trigonal Ti3O (space group P-31c), Cl on the O site (site 1 of 2), 1 out of 12
functional: r2SCAN
a: 5.161 angstrom
unit-cell parameter c: 9.547 angstrom
average distance from the dopant site to its 6 nearest neighbors: 2.295 angstrom
ΔV_atom/V_atom: 1.947 %

tetragonal hafnia(100) (space group P42/nmc), film thickness 9.0 Å
functional: PBEsol
electron affinity (EA): 2.00 eV
lab value: HfO2 (phase not stated): electron affinity = 2.5 eV

CdZnO2, (110) film, around 9 Å thick, {100} surface in the parent cubic setting, substitutional Sr on the outermost Cd sites
functional: PBEsol
E_vac − EF: 2.57 eV

WMoSe4 (space group C2/m)
functional: HSE06@PBE
calculated band gap Eg: 1.23 eV
lab value: Mo0.5W0.5Se2 (monolayer, P63/mmc): optical gap = 1.57 eV (monolayer, 300 K, photoluminescence)

rhombohedral Ca2Si3B (space group R32)
functional: WC
N(E) within ~0.4 eV of EF: 0.281 states/eV per atom

Sn2GeSi (space group R3m), (11-20) surface, 4.2 Å film, hydrogen-capped
functional: PBEsol
ionization energy: 4.98 eV

Co2PtPdSi2 (space group P-4m2), Cu substituting for Co (site 2 of 2), 25% Cu
functional: PBE
N(E) within ~0.4 eV of EF: 0.359 states/eV per atom

rhombohedral NbHfCN (space group R3m), neutral Nb vacancy, 28-atom supercell
functional: r2SCAN
N(E) within ~0.4 eV of EF: 0.243 states/eV per atom

CrCo2Si (space group Fm-3m), (110) surface, 5.9 Å film
functional: PBEsol
magnetic moment per atom: 0.56 μB/atom

orthorhombic NbTaLi2O6(010) (space group Amm2), film thickness 13.3 Å
functional: HSE06@PBE
calculated lowest direct band-gap energy E_dir: 5.306 eV

LaSe, (001) film, about 9 Å thick, with Gd for the outermost La
functional: PBE
mean distance to the closest neighbouring atom: 2.922 angstrom
thickness between the outermost atoms: 6.315 angstrom
distance from a substituted site to the nearest host atom in the film: 2.776 angstrom

Rb2S (space group Pnma), neutral H interstitial, 24-atom cell
functional: PBEsol
maximum host-atom displacement: 0.255 angstrom

tetragonal NiLaBN(100) (space group P4/nmm), film thickness 5.6 Å
functional: r2SCAN
E_vac − EF: 2.84 eV

orthorhombic IrTaSi (space group Pnma)
functional: PBEsol
E_form: -0.86 eV per atom

monoclinic B12P6As3BiSb2 (space group Pm)
functional: GFN1-xTB (tight binding)
calculated band gap Eg: 1.11 eV

cubic BiMg3(111) (space group Pm-3m), film thickness 15.8 Å
functional: PBE+D3(BJ)
E_vac − EF: 3.97 eV